Task: estimate the rev-vdW-DF2 result for VSeS (R-3m).
Answer: total magnetic moment per atom 0.1 Bohr magnetons per atom

Q: What does optB88-vdW give for Na2MgI4 (Cmmm)?
A: The calculated direct band gap is 3.432 eV.

Task: estimate the r2SCAN+rVV10 result for C10H14O4Pt (P-1, no. 2).
Answer: lattice parameter a 5.702 Å, cell parameter along the b axis 6.782 Å, c-axis lattice parameter 7.895 Å, ρ_calc 2.503 g/cm^3 and average distance from each atom to its closest neighbor 1.173 Å
When it is measured, a = 5.724, b = 7.075, c = 7.942 Å (single crystal, 200 K, single-crystal X-ray diffraction, on the paper's own axes).

Q: What does MACE-MPA-0 (machine-learned potential) give for ditungsten nitride (P-31m, no. 162)?
A: The C44 is 125.2 GPa, the Hill-averaged Poisson ratio is 0.358, the longitudinal sound speed in the polycrystalline material is 4.861 km/s, the aggregate shear-wave velocity VS is 2.283 km/s and the Debye temperature derived from elastic moduli is 329.3 K.

Task: estimate the DFT-PBEsol result for VFePdNi (P2/m) (on the lattice of MnFePdNi).
Answer: DOS near EF (about ±0.2 eV) 1.009 states/eV per atom, Fermi-surface average of vF 2.682 10⁵ m/s, spin polarisation near the Fermi level -12.14 %, Voigt–Reuss–Hill shear modulus 90.03 GPa, Young's modulus E in the Hill approximation 232.4 GPa and max. atomic spin moment ms 2.586 μ_B

Task: estimate the DFT-r2SCAN result for Ge3Si2C3 (Fmm2, no. 42).
Answer: mean atomic volume 13 Å³/atom

Task: estimate the DFT-PBEsol result for ordered Rb2K4Sb0.5As0.5Bi (Imm2, no. 44) (under 4 GPa).
Answer: calculated electronic band gap 0.4 eV

Task: estimate the DFT-r2SCAN result for Hf5Ga2C3 (R-3m, no. 166) ((10-10) biaxial strain, ε = +0.8%).
Answer: DOS near EF (about ±0.2 eV) 0.245 states/eV per atom, strain energy per atom 2.139 meV per atom and ⟨σ∥⟩ (tension positive) 2.793 GPa

Task: estimate the SevenNet-0 (machine-learned potential) result for K2NaUBr6 (Fm-3m, no. 225).
Answer: lowest Γ-point phonon frequency excluding acoustic modes (imaginary reported as negative) -34.56 cm⁻¹

Q: What does r2SCAN0 give for CsCaBiBr6 (P-31c, no. 163)?
A: The calculated electronic band gap is 5.6 eV.

Q: What does DFT (LDA) give for L12 Fe3Ga (Pm-3m, no. 221)?
A: The mean atomic volume is 11 Å³/atom.
Measurements on Fe3Ga (Pm-3m) find a volume of 12.45 Å³/atom (diffraction).

Q: What does DFT-HSE06 give for CaZrSiGeO7 (P1, no. 1) ((001) plane strained biaxially by -2.4%, remaining dimensions unchanged) (remark: doubtful: two programs disagree under PBEsol)?
A: The strain energy per atom is 15.72 meV per atom.

Task: estimate the DFT-PBEsol result for ordered Hg0.5Zn0.5S (P63mc, no. 186) (lattice parameters set to HgZnSe2 values) (remark: without LO-TO splitting).
Answer: highest phonon wavenumber at q = 0 (without LO–TO splitting) 267 cm⁻¹

Q: What does PET-OMat-S (machine-learned potential) give for WRhNi2 (P4/mmm, no. 123)?
A: The Voigt–Reuss–Hill shear modulus is 76.39 GPa, the Young's modulus E in the Hill approximation is 206.8 GPa, the C11 is 331.5 GPa, the C12 is 205.6 GPa, the C13 is 192.4 GPa and the C33 is 286.6 GPa.

Q: What does DFT-PBEsol give for delafossite silver aluminate (R-3m, no. 166) (-2.4% uniaxial deformation along [1-100], cell otherwise fixed)?
A: The strain energy per atom is 6.478 meV per atom and the uniaxial stress (tension positive) is -7.799 GPa.

Q: What does SevenNet-l3i5 (machine-learned potential) give for Ti2V3N5 (P-6m2, no. 187)?
A: The lowest Γ-point phonon frequency excluding acoustic modes (imaginary reported as negative) is 80.60 cm⁻¹.